DFT results

2H-tungsten diselenide (P63/mmc) was studied in HSEsol, where its computed bandgap energy equals 1.4 eV. Experiment gives it a band gap of 1.2 eV (2H).
orthorhombic AlBN2 (Pmn21) was studied in DD-RSH-CAM, where its computed bandgap energy equals 6.5 eV.
Within r²SCAN, tetragonal TaNbCu3Al3 intermetallic (P4mm) (+3% isotropic strain within the (001) plane) is found to have a computed bandgap energy of 0.0 eV.
Within GGA-PBEsol, rhombohedral AlHO2 (R3m) is found to have a computed bandgap energy of 5.8 eV.